| formula | symmetry | case | functional | remark | result | expt. |
|---|---|---|---|---|---|---|
| AlInSe3 | R3m | - | r²SCAN+rVV10 | - | harmonic mean of the directional hole effective masses 0.552 mₑ | - |
| YSc2Al2N5 | C2/m | -1% biaxial strain in the (001) plane | LDA | - | calculated Eg 0.60 eV | - |
| NbS2H | R3m | - | LDA | - | V/N 14.2 Å³ per atom | - |
| scheelite-type potassium pertechnetate | - | +1.6% equibiaxial strain in (001) | rSCAN | - | V/N 16.9 Å³ per atom | unstrained KTcO4 (I41/a): volume = 16.99 Å³/atom (diffraction) |
| CoFeSi | P63/mmc | - | PET-OMat-S (machine-learned potential) | - | G_Hill 56.16 GPa; Young's modulus (Voigt–Reuss–Hill average) 152.4 GPa; single-crystal elastic constant C11 298.2 GPa; single-crystal elastic constant C12 154.8 GPa; single-crystal elastic constant C13 100.1 GPa; single-crystal elastic constant C33 295.5 GPa | - |
| Na2CuSnCl6 | R3 | - | HSE06 | doubtful: it includes the strain energy of another functional's geometry | ΔEf -1.21 eV/atom | - |
| Cu3SrBa2As3 | R32 | ordered R32 structure with 58% unlike-atom pairs | r2SCAN | - | density of states N(E) averaged over approximately EF ± 0.4 eV 0.220 states/eV per atom; E_rel (reference: R32 ordering, 67% unlike pairs) -1.613 meV per atom | - |
| BaCaRh4In2 | P2/m | - | LDA | doubtful: it includes the strain energy of another functional's geometry | ΔEf -0.23 eV/atom | - |